Computed values

| crystal | space group | system | measured | functional | remark | calculated smallest direct gap [eV] |
|---|---|---|---|---|---|---|
| ScSbSeSTe | - | free-standing 2D crystal, +2% biaxial strain in its plane | - | GGA-PBE | - | 1.425 |
| GeSiC2 | No. 156 | - | - | GW (G0W0 from PBE) | - | 3.961 |
| InAl2P2Sb | No. 156 | on the lattice of InAl2P2As | - | HSE | - | 1.548 |
| calcium titanate | No. 99 | on the lattice of PbTiO3 | unstrained CaTiO3 (orthorhombic perovskite, Pnma): smallest direct gap = 3.5 eV (Gamma-Gamma, approximate) | HSE | - | 4.489 |
| Ga2AlN3 | P3m1 | - | Ga2AlN3 (alloy, P63mc): band gap = 4.09 eV (film, photoluminescence peak) | HSE06@PBE | - | 3.435 |
| cubic cesium lead bromide | - | +1.5% shear strain between [001] and [110] | - | GGA-PBEsol | - | 1.424 |
| CsCuO2 | No. 63 | +0.75% biaxial strain in the (001) plane | - | GGA-PBE | - | 1.449 |
| TiSi3O8 | No. 5 | - | - | LDA | - | 4.711 |
| Ga2TeSe | No. 69 | - | GaTe0.5Se0.5 (alloy, monoclinic, C2/m): band gap = 1.8 eV (nanostructure, photoluminescence) | GGA-PBE | doubtful: the gap is so narrow that the bands may be crossed or inverted | 0.048 |
| Hg3ZnS2Se2 | No. 8 | on the lattice of Cd3ZnS2Se2 | - | HSE03 | - | 0.478 |
| PbCdS2 | No. 156 | at 2 GPa | - | GGA-PBEsol | - | 1.748 |
| SnSb2Te4 | - | free-standing 2D crystal, +1.6% biaxial strain in its plane | - | HSE | - | 1.030 |